First-principles data

formula; symmetry; functional; average volume per atom [Å^3/atom]; lab value
IrUSi3; I4mm; DFT-r2SCAN; 17.1; -
Pt3Pd4Ni2V; P4/mmm; DFT-r2SCAN; 14.1; -
Ag2BaGe2; I4/mmm; DFT-PBE; 23.5; volume 22.42 Å³/atom (diffraction)
Ga2Re3; P-3m1; DFT-r2SCAN; 15.0; -